Computed values

As2Be2Cd [P-3m1] was studied in DFT-HSE06, where its calculated band gap equals 0.00 eV. Measurements on O5S2Ti2Y2 (I4/mmm) find a band gap of 1.9 eV (Ruddlesden-Popper type layered perovskite, tetragonal, powder, UV-vis diffuse reflectance spectroscopy). Within DFT-HSE06, O5S2Ti2Y2 [I4/mmm] is found to have a calculated least direct gap of 1.98 eV.